Computed values

Mg1 Mn1 Pd1 (space group P4/nmm)
functional: r2SCAN meta-GGA
mean atomic volume: 16.3 Å³/atom

BiNbO4 (space group C2/c)
functional: r2SCAN meta-GGA
magnetic moment per atom: 0.00 Bohr magnetons per atom

NaTaVCo2Sb3 (space group P3m1)
functional: r2SCAN meta-GGA
magnetic moment per atom: 0.00 Bohr magnetons per atom

Ge1 Pa1 Tc1 (space group P4/nmm)
functional: r2SCAN meta-GGA
ΔHf: -0.45 eV per atom

ordered Ge0.25Si0.75O2 (space group P3_221)
functional: r2SCAN meta-GGA
mean atomic volume: 12.8 Å³/atom

Al9 La2 Rh3 (space group Cmcm)
functional: r2SCAN meta-GGA
shear elastic modulus: 71 GPa
Young's modulus: 176 GPa

Mo1 Se2 (space group R3m)
functional: HSE06+D3
ΔHf: -0.76 eV per atom
expt.: Mo1 Se2 (P63/mmc): formation enthalpy = -234.2 kJ/mol, or -0.8091 eV/atom (powder, 298.15 K, fluorine-combustion calorimetry)

Ir4 Si5 (space group P-4c2)
functional: r2SCAN meta-GGA
ρ_calc: 11.29 g/cm3
cohesive energy: 6.44 eV per atom